Simulation summary

DFT-r2SCAN run on α-Ta2C (space group P-3m1), at 3 GPa finished: room-temperature resistivity = 13.5 uOhm cm [observed: Ta2C (P-3m1) at ambient pressure: resistivity 49 μΩ cm (293 K)]
DFT-PBEsol run on CrB-type NiB, -3.6% biaxial strain in the (100) plane finished: room-temperature resistivity = 9.0 uOhm cm [observed: unstrained NiB (Cmcm): resistivity 50 μΩ cm (295 K)]